With DFT (PBE), we obtain for orthorhombic Al2Sc2YN5 (space group Immm) a volume per atom of 11.2 Å^3/atom.
Calculations on LiNiO6I (space group P312) with DFT (PBE) yield a volume per atom of 11.5 Å^3/atom.
Calculations on monoclinic ordered RuGe0.5Si0.5 (space group P2_1) with DFT (PBEsol) yield a volume per atom of 13.5 Å^3/atom.
With MACE-MPA-0+D3(BJ) (machine-learned potential), we obtain for tetragonal GaIn2As3 (space group I-4m2) a volume per atom of 26.8 Å^3/atom.
Calculations on orthorhombic Zn2CdPtSc2 (space group Amm2) with DFT (PBEsol) yield a volume per atom of 17.3 Å^3/atom.
With PET-OMAD-S+D3(BJ) (machine-learned potential), we obtain for Bi3SbS6 (space group Cm) a volume per atom of 22.6 Å^3/atom.
With PET-OMat-S (machine-learned potential), we obtain for Hf2MoWFe8 (space group P3m1) a volume per atom of 13.0 Å^3/atom.
With SevenNet-0 (machine-learned potential), we obtain for LiNbO3-type TaLiO3 a volume per atom of 10.9 Å^3/atom. Experimentally, TaLiO3 (R3c) has a volume of 10.56 Å³/atom (diffraction).
Calculations on Mg3ZnSe3S (space group P4/mmm) with SevenNet-l3i5 (machine-learned potential) yield a volume per atom of 19.9 Å^3/atom.
With DFT (PBE), we obtain for orthorhombic NbTi2N3 (space group Immm) a volume per atom of 10.0 Å^3/atom.
With DFT-LDA, we obtain for hcp Fe (space group P63/mmc) a volume per atom of 9.6 Å^3/atom. As measured, Fe (Im-3m) has a volume of 11.84 Å³/atom (diffraction).
With SevenNet-l3i5 (machine-learned potential), we obtain for hexagonal YLa (space group P-6m2) a volume per atom of 35.0 Å^3/atom.
Calculations on CdHg3Zn4Se8 (space group R3m) with MACE-MPA-0 (machine-learned potential) yield a volume per atom of 27.1 Å^3/atom.
With EAM (force field), we obtain for δ-Al3Ni2 (space group P-3m1) a volume per atom of 13.4 Å^3/atom.
With MACE-MPA-0 (machine-learned potential), we obtain for rhombohedral VNbCO (space group R3m) (remark: doubtful: it relaxed to a cell whose proportions differ from the given one's by over 8%) a volume per atom of 12.6 Å^3/atom.
With DFT (PBE), we obtain for Sr2HfTiO6 (space group I4/m) a volume per atom of 13.1 Å^3/atom.